Formula	Space group	System	Method	Remark	Result	lab value
Cu2AsF	P-4m2	-	r2SCAN+D3(BJ)	-	near-Fermi-level density of states (DOS, window half-width ≈ 0.2 eV) 0.275 states/eV per atom; mean Fermi speed 6.299 10⁵ m/s	-
WRuN	P4/nmm	+1.2% uniaxial strain along [100]	LDA	-	near-Fermi-level density of states (DOS, window half-width ≈ 0.2 eV) 0.709 states/eV per atom	-
intermetallic TiIn	R-3m, no. 166	-	r²SCAN	-	near-Fermi-level density of states (DOS, window half-width ≈ 0.2 eV) 1.004 states/eV per atom; mean Fermi speed 2.888 10⁵ m/s	-
zirconium nitride ZrN	P6₃/mmc, no. 194	biaxially strained by +1.6% in the (0001) plane	PBEsol	-	near-Fermi-level density of states (DOS, window half-width ≈ 0.2 eV) 0.255 states/eV per atom; strain energy 10.70 meV/atom; mean biaxial stress (tension positive) 9.196 GPa	-
intermetallic NbMo₂	Fmmm, no. 69	-	LAK	-	near-Fermi-level density of states (DOS, window half-width ≈ 0.2 eV) 0.474 states/eV per atom; mean Fermi speed 8.411 10⁵ m/s	-
hafnium niobium nitride Hf₃Nb₂N₅	R-3m, no. 166	at p = 3 GPa	WC	-	near-Fermi-level density of states (DOS, window half-width ≈ 0.2 eV) 0.344 states/eV per atom	-
intermetallic WMo	Cmmm, no. 65	biaxially strained by +2% in the (010) plane	r²SCAN	-	near-Fermi-level density of states (DOS, window half-width ≈ 0.2 eV) 0.494 states/eV per atom; mean Fermi speed 8.028 10⁵ m/s; mean biaxial stress (tension positive) 8.867 GPa	-
hexagonal close-packed Mo	-	-	r²SCAN	-	near-Fermi-level density of states (DOS, window half-width ≈ 0.2 eV) 1.169 states/eV per atom; mean Fermi speed 5.463 10⁵ m/s	-
TlSr₂AsCl₂	P-6m2, no. 187	lattice parameters set to KSr₂AsCl₂ values	PBEsol	-	near-Fermi-level density of states (DOS, window half-width ≈ 0.2 eV) 0.487 states/eV per atom	-
intermetallic MnBi	P6₃/mmc, no. 194	-	PBEsol	-	near-Fermi-level density of states (DOS, window half-width ≈ 0.2 eV) 0.510 states/eV per atom; near-E_F spin polarization 2.27 %; maximum atom-resolved spin moment 3.397 μ_B	ordered moment = 3.5 μB (single crystal, for Mn, 300 K, single-crystal neutron diffraction)
iridium cobalt nickel silicide IrCoNi₂Si₄	Pm, no. 6	-	PBEsol	-	near-Fermi-level density of states (DOS, window half-width ≈ 0.2 eV) 0.360 states/eV per atom	-
Pt5InP	P4/mmm	-	PBE	-	near-Fermi-level density of states (DOS, window half-width ≈ 0.2 eV) 0.201 states/eV per atom	-
WNbS₃Se	P3m1, no. 156	lattice parameters set to WVS₃Se values	r2SCAN+D3(BJ)-ATM	-	near-Fermi-level density of states (DOS, window half-width ≈ 0.2 eV) 0.422 states/eV per atom	-
B2 TiCu	-	-	LDA	doubtful	near-Fermi-level density of states (DOS, window half-width ≈ 0.2 eV) 1.638 states/eV per atom; near-E_F spin polarization -0.06 %	-
NiRu	P4/mmm	on the lattice of NiFe	PBEsol	-	near-Fermi-level density of states (DOS, window half-width ≈ 0.2 eV) 1.166 states/eV per atom; isotropic shear modulus μ (Hill approximation) 187.2 GPa; Hill-averaged Young's modulus 493.3 GPa; elastic stiffness c11 683.7 GPa; elastic stiffness c12 325.8 GPa; elastic stiffness c13 370.8 GPa	-
L12 Pt₃Pb	-	-	optB88-vdW	-	near-Fermi-level density of states (DOS, window half-width ≈ 0.2 eV) 0.290 states/eV per atom; mean Fermi speed 2.912 10⁵ m/s; isotropic shear modulus μ (Hill approximation) 45.65 GPa; Hill-averaged Young's modulus 126.1 GPa; elastic stiffness c11 215.3 GPa; elastic stiffness c12 156.3 GPa	-